DFT results

Ba1 Cr1 S2 (P4/nmm), spins up-up-down-down | DFT-LDA | maximum local spin moment 2.849 Bohr magnetons | relative energy (ferromagnetic start = 0) 16.18 meV per Cr atom
H4MnAs3NS6 (R3) | BLYP | maximum local spin moment 4.457 Bohr magnetons
Li1 Ni1 Sn1 Tb1 (F-43m) | HSE06 hybrid DFT | maximum local spin moment 5.957 Bohr magnetons
Al2 Cr1 Ni1 Rh4 (P4/mmm), on the lattice of CrRh4NiGa2 | DFT (PBEsol) | maximum local spin moment 2.232 Bohr magnetons
F6 Mo1 Pb1 (P312) | HSE06 hybrid DFT | maximum local spin moment 1.732 Bohr magnetons
Mg4 O5 V1 (I4/m), spins parallel | HSE06 hybrid DFT | maximum local spin moment 2.629 Bohr magnetons
Co7 Na4 O16 (P2$_1$) | HSE06 hybrid DFT | maximum local spin moment 2.989 Bohr magnetons
Ba$_3$NiNb$_2$O$_9$ (barium nickel niobate) (P-3m1) | BEEF-vdW | maximum local spin moment 1.590 Bohr magnetons; vs experimental value: ordered moment = 1.81 μB (for Ni, 2 K, neutron powder diffraction)
Co1 K2 Te2 (Ibam), spins alternating (010) planes | HSE06 hybrid DFT | maximum local spin moment 2.454 Bohr magnetons
MnBr$_3$ (manganese tribromide) (R-3), spins alternating (0001) planes | vdW-DF-cx | maximum local spin moment 3.856 Bohr magnetons
Fe4 Ir1 Ti1 (F-43m), spins parallel | HSE06 hybrid DFT | maximum local spin moment 2.930 Bohr magnetons
Nb1 O8 Ti2 Zr1 (P422) | DFT (PBEsol) | maximum local spin moment 0.536 Bohr magnetons
Al1 F6 Ni1 Tl1 (P312), +1.2% biaxial strain in the (0001) plane | HSE06 hybrid DFT | maximum local spin moment 1.799 Bohr magnetons | strain energy 1.036 meV per atom | average in-plane stress (tensile positive) 1.312 GPa
Pt2 Se5 Te1 V1 (P3m1) | HISS | maximum local spin moment 2.003 Bohr magnetons
Ni2 O8 P1 Sb1 (Imm2) | HSE06 hybrid DFT | maximum local spin moment 1.292 Bohr magnetons
CaMn2O5 (Pmmn), +3% uniaxial strain along [001], other dimensions held | r2SCAN meta-GGA | maximum local spin moment 2.693 Bohr magnetons | uniaxial tensile stress (negative in compression) 2.421 GPa
Fe2 O3 Pr2 Se2 (I4/mmm) | HSE06 hybrid DFT | maximum local spin moment 3.289 Bohr magnetons
Ca1 Ni1 O2 (Pmmn), at 2 GPa | DFT (PBEsol) | maximum local spin moment 1.481 Bohr magnetons
Br3 Fe2 N3 P2 (P1) | rVV10 | maximum local spin moment 2.826 Bohr magnetons
C14H10Br4FeS9 (P-1), at 4 GPa | vdW-DF-cx | maximum local spin moment 3.589 Bohr magnetons
O6 Ru1 Sr1 Te1 (P312), -0.75% biaxial strain in the (0001) plane | DFT (PBEsol) | maximum local spin moment 1.228 Bohr magnetons | strain energy 1.348 meV per atom | average in-plane stress (tensile positive) -2.045 GPa
Cr1 I6 Li1 Rb2 (P-3m1), -2.25% biaxial strain in the (0001) plane, other dimensions held | HSE06 hybrid DFT | maximum local spin moment 3.152 Bohr magnetons
Co1 Li1 Sn1 Ti1 (F-43m), on the lattice of LiTiRhSn | DFT-LDA | maximum local spin moment 0.000 Bohr magnetons | ν$_H$ 0.250 | polycrystalline longitudinal elastic wave velocity v$_l$ 4.979 km s⁻¹ | transverse elastic wave velocity in the polycrystal 2.876 km s⁻¹ | elastic-constant Debye temperature T$_D$ 388.2 K
O6 Ru1 Ti2 (P312), +1.5% biaxial strain in the (0001) plane | HSE06 hybrid DFT | maximum local spin moment 1.461 Bohr magnetons
As2 Ca1 Fe1 O6 (R3) | DFT (PBEsol) | maximum local spin moment 3.829 Bohr magnetons | median photon energy hν for optical transitions 1.532 eV
Be1 Mn3 Te4 (P-4m2), +2.25% uniaxial strain along [110] | EV93 | maximum local spin moment 4.245 Bohr magnetons
C$_4$H$_{12}$Br$_4$CuN$_2$ (C2/c), at 12 GPa | r²SCAN+D4 | maximum local spin moment 0.466 Bohr magnetons
Cd1 Mn1 Se2 (Cm), -1.6% biaxial strain in the (001) plane | r2SCAN meta-GGA | maximum local spin moment 4.370 Bohr magnetons | strain energy 3.666 meV per atom | average in-plane stress (tensile positive) -1.357 GPa
Cs1 F5 K1 Mo1 O1 (Imm2) | HSE06 hybrid DFT | maximum local spin moment 0.909 Bohr magnetons
Cl6 Cs1 Mn1 Y1 (P312) | HSE06 hybrid DFT | maximum local spin moment 4.585 Bohr magnetons
Al1 Mn2 Pb1 (P4/mmm) | DFT (PBEsol) (remark: doubtful: the cells may differ in a second way, such as a distortion that only some of them made, so their differences needn't come from the stated change) | maximum local spin moment 2.973 Bohr magnetons
Ag2 Mn1 S4 Si1 (I-42m), spins up-up-down | B3LYP | maximum local spin moment 4.199 Bohr magnetons | energy relative to the solution from a ferromagnetic initial guess -4.145 meV per Mn atom